Computed values

At the HSE level, MgNb2O6 (space group #136) shows a theoretical VBM–CBM gap of 3.6 eV. In experiments on MgNb2O6 (Pbcn), the optical gap is 4.2 eV (single crystal, 15 K, optical absorption edge).

At the r2SCAN+rVV10 level, v_Pb× in Tl2PbZrSe4 (space group #15) (in the lead-rich limit) shows a formation enthalpy of 1.7 eV.

At the RPBE level, a Ga3Se4(100) slab (space group #215) shows a surface energy of 0.0 J m-2.

According to GW (G0W0@r2SCAN), MgZrN2 (space group I41/amd) (start: r²SCAN) has a theoretical VBM–CBM gap of 1.6 eV.